First-principles data

When ZrTiO4 (I41md) (at 3 GPa) is calculated with GGA-PBEsol, the volume is 11.4 Å³ per atom. When In₂Ga₄Te₃S₃ (Cm, #8) is calculated with MACE-MPA-0+D3(BJ) (machine-learned potential), the volume is 26.4 Å³ per atom. When PdAu₆Sn (I4/mmm, #139) is calculated with HISS+SOC, the volume is 17.4 Å³ per atom. We ran PET-OMat-S (machine-learned potential) on SmMnGe (P4/nmm) and found that its volume is 20.0 Å³ per atom. We ran SevenNet-l3i5 (machine-learned potential) on double perovskite Sr₂AlTaO₆ (Fm3̄m, #225) and found that its volume is 12.2 Å³ per atom. When LaPtAlGe (Cmcm, #63) (-2% uniaxial strain along [010]) is calculated with MACE-MPA-0 (machine-learned potential), the volume is 21.3 Å³ per atom. When Ag₂InBS₄ (I4̄, #82) is calculated with PET-OMAD-S (machine-learned potential), the volume is 19.6 Å³ per atom. When GaBi (Pm3̄m, #221) is calculated with rMS-RPBEl, the volume is 25.4 Å³ per atom. When Y₂SnTe₄ (Cm, #8) (at 2 GPa) is calculated with GGA-PBEsol, the volume is 31.5 Å³ per atom. When Sr₂Zn₂As₃ (C2/m, #12) (-1.2% biaxial strain in the (001) plane) is calculated with PET-OMAD-S (machine-learned potential), the volume is 22.9 Å³ per atom. Experiment gives unstrained Sr2Zn2As3 (C2/m) a volume of 23.86 Å³/atom (173 K, diffraction). When COS (R3m, #160) (at 2 GPa) is calculated with rVV10, the volume is 17.3 Å³ per atom. When Zr₄NiIn (P4/mcc, #124) (at 6 GPa) is calculated with SevenNet-l3i5 (machine-learned potential), the volume is 20.1 Å³ per atom.